DFT-r2SCAN gives PuGe2 (C2/c) an average volume per atom of 21.8 A^3/atom. Measurements on PuGe2 (I41/amd) find a volume of 19.36 Å³/atom (diffraction).
DFT-r2SCAN gives Li2HfZr3N6 (Cm) (P = 2 GPa) an average volume per atom of 11.6 A^3/atom.
vdW-DF-C09 predicts that BaPbAl4Se4Te4 (C222) has an average volume per atom of 30.3 A^3/atom.
CHGNet 0.3.0 (machine-learned potential) gives V5Pd (P4/mmm) (-0.8% biaxial strain in the (001) plane) an average volume per atom of 13.7 A^3/atom.